Calculated properties

| crystal | symmetry | functional | remark | top optical phonon [cm⁻¹] | experiment |
|---|---|---|---|---|---|
| Li3AlAs2 | Ibam | r²SCAN+rVV10 | without LO-TO splitting | 484 | - |
| CNO5ReTi | #8 | r²SCAN+rVV10 | without LO-TO splitting | 2287 | - |
| CsLiHfTe3 | Cmcm | r2SCAN | without LO-TO splitting | 385 | - |
| B4KMg4Na3O12 | #146 | r2SCAN | without LO-TO splitting | 1332 | - |
| brannerite-type O6V2Zn | #12 | r²SCAN+rVV10 | without LO-TO splitting | 935 | highest zone-centre phonon = 914 cm⁻¹ (powder, Raman) |
| sodium lead phosphide NaPbP | #160 | r2SCAN | without LO-TO splitting | 279 | - |
| AgOPTh | #129 | r2SCAN | without LO-TO splitting | 447 | - |
| Ag3C6InN6 | #162 | r2SCAN | without LO-TO splitting | 2256 | - |